Simulation summary

* BaSrZrTiO6 (space group No. 47): GGA-PBE computed band gap 2.35 eV
* Mg2AgZn(110) (space group No. 225), film thickness 9.4 Å: GGA-PBE computed band gap 0.00 eV
* ordered Mo0.75W0.25Si2(010) (space group No. 71), film thickness 7.9 Å: WC computed band gap 0.00 eV
* FeSi-type PtAl(001), film thickness 9.8 Å: GGA-PBE computed band gap 0.00 eV; vs lab value: bulk PtAl (P213): band gap 0 eV (a metal, no gap)